* LaSc2S4Cl [P4/mmm]: GGA-PBEsol heat of formation -2.0 eV atom⁻¹
* tetragonal C1 Cr1 N1 Ti1 [P4/mmm, No. 123], uniaxial ε_[100] = -3%, ε_⊥ = 0: DFT-LDA (remark: not the ground state) theoretical band gap 0.0 eV
* monoclinic Ge2 Pb2 Se3 Te3 [Cm, No. 8], +4.5% strain applied along the [010] axis: DFT-LDA largest Te–ligand distance in the first coordination shell 3.232 angstrom, average Poisson strain -1.990 %
* trigonal Bi2 Ni1 Pd1 [P3̄m1, No. 164]: GGA-PBE theoretical band gap 0.0 eV
* cubic Al1 As2 In1 [F4̄3m, No. 216]: PBE+D3(BJ) heat of formation -0.3 eV atom⁻¹
* Sr2MnPtO6 [P4/mmm]: PET-OMat-S (machine-learned potential) bulk modulus K 126 GPa
* MnCdPI [P3m1], on the lattice of MnNiPI: GGA-PBE magnetic moment per atom 0.8 Bohr magnetons per atom
* CaMg2Sb2 [P-3m1], +2.4% uniaxial strain along [1-100], other dimensions held: GW (G₀W₀@PBE) theoretical band gap 1.4 eV
* cubic O4 Si1 Sn1 [F4̄3m, No. 216]: AM05 mean atomic volume 23 Å^3/atom
* chalcopyrite MgSiN₂ [I4̄2d, No. 122], +2% strain applied along the [110] axis: GGA-PBEsol mean atomic volume 11 Å^3/atom
* trigonal Cd1 S1 Se1 Zn1 [P3m1, No. 156], +1.5% biaxial strain in (0001), no Poisson relaxation: PBEsol+D3(BJ) theoretical band gap 0.7 eV; vs lab value: Cd0.5Zn0.5S0.5Se0.5 (wurtzite, P63mc): band gap = 2.45 eV (film, 300 K, optical transmission)
* hexagonal C2 Ga2 Mg1 [P6̄m2, No. 187]: r²SCAN (remark: doubtful) mean nearest-neighbour distance 2.022 angstrom, unit cell dimension c 6.088 angstrom
* orthorhombic Al2 Bi3 In2 P1 [Pmm2, No. 25], +0.75% [001]/[100] shear strain: PBE0 theoretical band gap 0.0 eV
* ZrSSe, sheet, +0.5% biaxial strain in its plane: GGA-PBEsol minimum optical phonon frequency ω_min at the Γ point (imaginary modes negative) 114.8 1/cm
* Zr3NbC4 [Pm-3m]: r²SCAN heat of formation -1.0 eV atom⁻¹
* NiSn4 [Ccce]: GGA-PBE (remark: doubtful: it includes the strain energy of another functional's geometry) heat of formation 0.0 eV atom⁻¹